Calculated properties

- NaLiRaSnSe4 (space group No. 82), -1.6% biaxial strain in the (001) plane: PET-MAD-S 1.6 (machine-learned potential) volume 29.5 Å³ per atom
- antiperovskite Ca3SnO, +1.5% biaxial strain in the (110) plane: HSE volume 23.1 Å³ per atom; vs expt.: unstrained Ca3SnO (Pm-3m): volume 22.59 Å³/atom (diffraction)
- Mg2Cd2HgTe5 (space group No. 8), -1% biaxial strain in the (001) plane: PET-MAD-S 1.6 (machine-learned potential) volume 34.4 Å³ per atom
- Ir3Si (space group No. 140), +3% biaxial strain in the (001) plane: GGA-PBEsol volume 14.1 Å³ per atom
- CuAgB2Se4 (space group No. 82), +1.5% biaxial strain in the (001) plane: PET-MAD-S 1.6 (machine-learned potential) volume 18.2 Å³ per atom
- PdAu4Ag3 (space group I4/mmm), -1.2% biaxial strain in the (001) plane: GGA-PBEsol volume 16.4 Å³ per atom
- CsCr5Se8 (space group No. 12), at 1 GPa: GGA-PBEsol volume 20.9 Å³ per atom
- SiH4 (space group I-43m): vdW-DF2 volume 13.8 Å³ per atom
- HfTi2PdNi3P4 (space group No. 6), +2% biaxial strain in the (001) plane: HSE volume 14.4 Å³ per atom
- CdSrSc4O8 (space group No. 162): r²SCAN volume 16.4 Å³ per atom
- C16H2Br2F10N4 (space group No. 2): r2SCAN+D3(BJ) volume 12.2 Å³ per atom; vs expt.: volume 12.45 Å³/atom (100 K, diffraction)
- C6H5BrN2 (space group No. 2): PET-MAD-S 1.6+D3(BJ) (machine-learned potential) volume 12.4 Å³ per atom
- Fe2Co2Pd3 (space group No. 160), +2.4% biaxial strain in the (0001) plane: EAM (force field) volume 13.4 Å³ per atom
- Na2BeGeAs2 (space group No. 156): SCAN volume 21.2 Å³ per atom
- arsenic triselenide (space group No. 12), at 1.5 GPa: r2SCAN+D3(BJ) volume 22.8 Å³ per atom; vs expt.: As2Se3 (C2/m) at ambient pressure: volume 23.13 Å³/atom (diffraction)
- YZnPb (space group No. 194): GGA-PBEsol volume 23.3 Å³ per atom